Computed values

With PBE+U, we obtain for Gd<sub>12</sub>Ni<sub>6</sub>Pb (Im-3, No. 204) a highest spin moment of any atom of 6.980 μ_B.

With TPSS, we obtain for Mo3W5N8 (C2/m) (+2.4% uniaxial strain along [001]) a cell volume per atom of 10.2 Å³/atom.

With PET-MAD-S 1.6 (machine-learned potential), we obtain for Sr<sub>2</sub>Y<sub>2</sub>CP<sub>2</sub> (P-6m2, No. 187) (uniaxial strain ε = -1.5% along [1-100]) a cell volume per atom of 27.0 Å³/atom.

With DFT-LDA, we obtain for TiTaCo6 (P4/mmm) (+3.6% uniaxial strain along [100]) a calculated E<sub>g</sub> of 0.00 eV.

With PET-OMAD-S (machine-learned potential), we obtain for Ba<sub>3</sub>PSb (Pmm2, No. 25) an E<sub>form</sub> of -0.82 eV atom⁻¹.

With PET-OMat-S+D3(BJ) (machine-learned potential), we obtain for Ga<sub>2</sub>TeSe (P3m1, No. 156) (-1.6% isotropic strain within the (0001) plane) an energy difference ΔE with respect to the unstrained lattice of 4.246 meV atom⁻¹ and an average in-plane normal stress (+ tensile, − compressive) of -1.615 GPa.

With PET-OMAD-S (machine-learned potential), we obtain for InGa<sub>2</sub>N<sub>2</sub>Sb (P3m1, No. 156) a G<sub>Hill</sub> of 19.25 GPa, an isotropic Young's modulus in the Voigt–Reuss–Hill (VRH) scheme of 53.61 GPa, a C11 of 189.3 GPa, a C12 of 83.47 GPa, a C13 of 20.92 GPa and a C33 of 144.2 GPa.

Calculations on Sr<sub>3</sub>CuFe<sub>2</sub>O<sub>6</sub> (P4/mmm, No. 123) with GGA-PBE yield a DOS near E<sub>F</sub> (about ±0.4 eV) of 0.426 states/eV per atom, a spin polarisation near the Fermi level of -58.94 % and a highest spin moment of any atom of 2.727 μ_B.

With DFT-LDA, we obtain for cuprite Cu<sub>2</sub>O a directionally averaged hole effective mass (harmonic mean) of 0.336 m_0. When it is measured, the hole mass is 0.58 m_e (cuprite).

Calculations on orthorhombic BaI<sub>2</sub> (Pnma, No. 62) (+4.5% isotropic strain within the (001) plane) with MACE-MPA-0 (machine-learned potential) yield an energy difference ΔE with respect to the unstrained lattice of 13.35 meV atom⁻¹ and an average in-plane normal stress (+ tensile, − compressive) of 0.977 GPa.

Calculations on Mg<sub>2</sub>AsCl (R3m, No. 160) with PET-OMAD-S+D3(BJ) (machine-learned potential) (remark: doubtful: it relaxed to a cell whose proportions differ from the given one's by over 8%) yield an E<sub>form</sub> of -0.79 eV atom⁻¹.

Calculations on WMoSTe3 (P3m1) with PET-OMat-S (machine-learned potential) (remark: doubtful: it includes the strain energy of another functional's geometry) yield an E<sub>form</sub> of -0.28 eV atom⁻¹.

Calculations on marcasite-type OsP<sub>2</sub> (uniaxial strain ε = +0.8% along [010]) with r²SCAN (remark: doubtful) yield a static ε<sub>r</sub> of 27.4.

Calculations on TiCoBi (F-43m, No. 216) with PET-OMat-S (machine-learned potential) yield a G<sub>Hill</sub> of 58.12 GPa, an isotropic Young's modulus in the Voigt–Reuss–Hill (VRH) scheme of 151.0 GPa, a C11 of 230.2 GPa, a C12 of 72.27 GPa, a C44 of 47.26 GPa and a ν (Hill average) of 0.299.

Calculations on CoAgCuAl (I-4m2, No. 119) (-1% isotropic strain within the (001) plane) with GGA-PBE yield a net spin moment of 0.00 μB/atom.

Calculations on Al2CO (P-6m2) (at 3 GPa) with GGA-PBEsol yield a static ε<sub>r</sub> of 14.3.